Hf$_2$Ni$_3$CuAl$_2$ intermetallic in #156, 6 GPa
functional: r²SCAN
volumetric strain: -3.326 %

Ga$_3$AlSbAs$_3$ in #156
functional: BEEF-vdW
remark: without LO-TO splitting
ω$_{max}$(Γ): 342 1/cm

LaYSi2O7 in C2/m, C2 order with 67% unlike pairs
functional: SevenNet-l3i5 (machine-learned potential)
bulk modulus B$_0$: 120 GPa

BeMg$_2$Te$_3$ (beryllium magnesium telluride) in #36
functional: HSE06+BSE
R at 589 nm: 22.32 %
RI at 589 nm: 2.791

Sc$_3$Sb$_2$Te in #12, C2/m ordering
functional: MACE-MPA-0 (machine-learned potential)
transverse elastic wave velocity in the polycrystal: 2.694 km s⁻¹
Debye temperature (elastic): 301.4 K

lithium orthoniobate in #121
functional: MACE-MPA-0+D3(BJ) (machine-learned potential)
volume per atom: 11.4 Å^3/atom
lab value: Li3NbO4 (C2/m): volume = 9.39 Å³/atom (20 K, diffraction)

W2Zr3C5 in R-3m
functional: TM
remark: doubtful: it includes the strain energy of another functional's geometry
formation energy per atom: -0.52 eV atom⁻¹

wurtz-stannite copper zinc silicon sulfide, under uniaxial strain of +4.5% in the [010] direction, other dimensions fixed
functional: HSE06
calculated E$_{gap}$: 2.60 eV
lab value: unstrained Cu2ZnSiS4 (orthorhombic wurtz-stannite, Pmn21): optical gap = 3.25 eV (optical band edge)

Ag3ZrSe4 in Amm2
functional: HSE06
remark: doubtful: it includes the strain energy of another functional's geometry
total energy with respect to the Fmm2-ordered phase: 18.34 meV/atom

Rb$_2$SiSb$_2$ in #72
functional: LDA
volume per atom: 36.5 Å^3/atom

VPd$_7$ intermetallic in #139, (110) biaxial strain, ε = +2%
functional: GFN1-xTB (tight binding)
E$_{strain}$: 7.200 meV/atom
mean in-plane stress (negative in compression): 3.646 GPa

YMg$_2$La intermetallic in #225
functional: GGA-PBEsol
volume per atom: 28.2 Å^3/atom

K$_2$MnCl$_4$Br$_2$ in #139, +2.4% [001] uniaxial strain
functional: WC
total magnetic moment per atom: 0.33 Bohr magnetons per atom

Sr2IrGa2 in C2/m
functional: MACE-MPA-0 (machine-learned potential)
shear modulus (VRH average): 17.74 GPa
E$_{Hill}$: 46.07 GPa
ν$_{VRH}$: 0.298
polycrystalline longitudinal elastic wave velocity v$_l$: 3.111 km s⁻¹
transverse elastic wave velocity in the polycrystal: 1.668 km s⁻¹
Debye temperature (elastic): 186.2 K

Cu$_2$MnHfS$_4$ (copper manganese hafnium sulfide) in #121, (010) biaxial strain, ε = +1%
functional: HSE06
directionally averaged hole effective mass (harmonic mean): 1.380 m₀
largest single-site spin moment (m$_{max}$): 4.461 μ_B
E$_{strain}$: 1.302 meV/atom
mean in-plane stress (negative in compression): 1.003 GPa

SrSnHf$_2$O$_6$ (strontium tin hafnium oxide) in #146
functional: GGA-PBEsol
ε(0): 16.8

Au$_4$AgSn intermetallic in #65
functional: GGA-PBEsol
N(E) within ~0.2 eV of E$_F$: 0.296 states/eV per atom

epsilon-bismuth(III) oxide, +1% [100] uniaxial strain
functional: SevenNet-0+D3(BJ) (machine-learned potential)
E$_{strain}$: 0.160 meV/atom
uniaxial stress (tension positive): 0.289 GPa

HfZrPd6 in P4/mmm
functional: PET-OMat-S (machine-learned potential)
bulk modulus B$_0$: 170 GPa

Ga$_2$Al$_2$NP$_3$ in #8, (100) biaxial strain, ε = +2%
functional: GFN1-xTB (tight binding)
volume per atom: 20.0 Å^3/atom

RhCuAl$_3$ intermetallic in #107
functional: r²SCAN
volume per atom: 13.7 Å^3/atom

V₂ReS₄Se₂ in P3m1, on the lattice of Ta2ReS4Se2
functional: r2SCAN+D3(BJ)
N(E) within ~0.2 eV of E$_F$: 0.393 states/eV per atom
spin polarisation in the vicinity of the Fermi level: 85.95 %
largest single-site spin moment (m$_{max}$): 1.238 μ_B

PdO$_2$F in #20
functional: PET-OMat-S (machine-learned potential)
shear modulus (VRH average): 21.89 GPa
E$_{Hill}$: 55.63 GPa
ν$_{VRH}$: 0.271
polycrystalline longitudinal elastic wave velocity v$_l$: 3.623 km s⁻¹
transverse elastic wave velocity in the polycrystal: 2.031 km s⁻¹
Debye temperature (elastic): 291.4 K

V2MoTe6 in C2/m
functional: rMS-RPBEl
calculated E$_{gap}$: 0.00 eV

K$_2$CdZnF$_6$ (potassium cadmium zinc fluoride) in #225, lattice parameters set to Rb$_2$CdZnF$_6$ values
functional: GGA-PBEsol
bulk modulus B$_0$: 63 GPa

YScTi2V2Ir4 in C222, -4.5% biaxial strain in the (001) plane
functional: MVS
N(E) within ~0.2 eV of E$_F$: 0.581 states/eV per atom

YCu2Sc2Te2O4 in I4/mmm
functional: SevenNet-l3i5 (machine-learned potential)
remark: doubtful: it includes the strain energy of another functional's geometry
formation energy per atom: -2.18 eV atom⁻¹

Co$_2$AuSn$_4$ intermetallic in #166, 2.5 GPa
functional: r²SCAN
volumetric strain: -2.087 %

Sr$_2$HfTiO$_6$ (strontium hafnium titanium oxide) in #123, 10 GPa
functional: HSE06
strong optical absorption onset E$_{onset}$ at 10 μm⁻¹: 4.911 eV
R at 589 nm: 12.12 %
RI at 589 nm: 2.068
589 nm extinction coefficient: 0.000
RI at 193 nm: 1.949
193 nm extinction coefficient: 0.836

KLuO2 in R-3m
functional: HSE06
calculated direct band gap: 5.561 eV

Cu$_2$CrGaO$_4$ (copper chromium gallium oxide) in #164, moments aligned ↑↑↓
functional: GGA-PBEsol
mean nearest-neighbour distance: 1.873 angstrom

Ta$_2$Ni$_2$AlIn intermetallic in #115
functional: r2SCAN+rVV10
volume per atom: 16.5 Å^3/atom